| Compound | Symmetry | Case | Method | Remark | Result | experimental value |
|---|---|---|---|---|---|---|
| tetragonal AuGaSe₂ | No. 84 | (101) slab, d_slab = 8.8 Å | HSE06 | - | surface energy σ 0.23 J/m^2 | - |
| hexagonal La₃MnGaS₇ | No. 173 | - | MACE-MPA-0 (machine-learned potential) | not the ground state | bulk modulus K 49 GPa | - |
| MoIr2 | I41/amd | - | MACE-MPA-0 (machine-learned potential) | - | formation energy -0.26 eV atom⁻¹ | - |
| tetragonal Cr₃Rh₄ | No. 139 | - | rMS-RPBEl | - | density of states N(E) averaged over approximately EF ± 0.2 eV 0.932 states/eV per atom | - |
| Ca2Nb2SnGe | Cmcm | - | HISS | - | density of states N(E) averaged over approximately EF ± 0.4 eV 0.466 states/eV per atom | - |
| MgHgTe2 | P3m1 | (11-20) surface, 4.6 Å film | SCAN | doubtful: it includes the strain energy of another functional's geometry | surface energy σ 0.21 J/m^2 | - |
| μ-Ta₇Ni₆ | - | (10-11) slab, d_slab = 4.2 Å | HSE06 | - | calculated Eg 0.00 eV | - |
| monoclinic MgZnSiO₄ | No. 8 | - | r2SCAN | - | lattice parameter along the a axis 10.16 Å; b-axis length 6.000 Å; c-axis length 7.034 Å | - |
| orthorhombic GeSi₅ | No. 31 | - | LDA | - | calculated direct gap Eg,dir 0.533 eV | - |
| orthorhombic Rb₃Na₆SbAs₂O₁₂ | No. 23 | - | r2SCAN | - | formation energy -1.86 eV atom⁻¹ | - |
| bcc vanadium | - | (111) slab, d_slab = 7.7 Å | r2SCAN | - | density of states N(E) averaged over approximately EF ± 0.2 eV 1.449 states/eV per atom | - |
| Sr3Sn2GeF18 | R32 | - | PBEsol | - | volume per atom 16.4 Å³/atom | - |
| scandium oxybromide | - | neutral oxygen vacancy defect (Vac_O) in a sheet, 24-site supercell, all Δμ = 0 relative to the elemental phases | PBEsol | - | E_f 6.53 eV | - |
| cubic PdAl | No. 198 | niobium on the aluminum site (Nb_Al), substituted fraction x = 1/16 | PBEsol | doubtful | substitutional energy 1.86 eV | - |
| cubic Mg₂AuAg | No. 225 | palladium on the gold site (Pd_Au), substituted fraction x = 1/16 | r2SCAN | doubtful | density of states N(E) averaged over approximately EF ± 0.4 eV 0.253 states/eV per atom | - |
| tetragonal Zr₂PdGa | No. 123 | - | WC | - | density of states N(E) averaged over approximately EF ± 0.2 eV 0.704 states/eV per atom | - |
| hexagonal SrZnGa | No. 194 | (11-20) slab, d_slab = 6.8 Å | PET-OMat-S (machine-learned potential) | - | surface energy σ 0.78 J/m^2 | - |
| SnGe6Si | I-4 | - | PBEsol0+SOC | - | calculated maximum gap around the Fermi energy 1.226 eV; calculated energy gap between occupied and unoccupied states 1.226 eV | - |
| trigonal Ba₂SrFe₃O₉ | No. 164 | - | r2SCAN | - | magnetic moment per atom 0.80 Bohr magnetons per atom | - |
| monoclinic Ru₅Rh₂Al₇ | No. 10 | silicon on the aluminum site (Si_Al) (site 3 of 4), substituted fraction x = 1/14 | r2SCAN | - | substitutional energy -0.21 eV | - |
| rhombohedral ordered K₂.₅Li₀.₅Sb | No. 166 | - | HSE06 | - | volume per atom 38.2 Å³/atom | - |
| Co7Cu3 | P3m1 | - | EAM (force field) | - | G_Hill 61.97 GPa; VRH-averaged elastic modulus E 164.5 GPa; elastic tensor component C11 245.6 GPa; elastic tensor component C12 135.6 GPa; elastic tensor component C13 91.83 GPa; elastic tensor component C33 299.4 GPa | - |
| MnNiS4 | C2/m | - | PBEsol+SOC | - | magnetic moment per atom 0.43 Bohr magnetons per atom | - |
| orthorhombic ordered W₀.₅Mo₀.₅S₂ | No. 35 | 2D slab, N = 3 layers | BEEF-vdW | - | calculated Eg 1.19 eV | W0.5Mo0.5S2 (alloy, P63/mmc): optical gap = 1.87 eV (1 layer, reflectance contrast at room temperature) |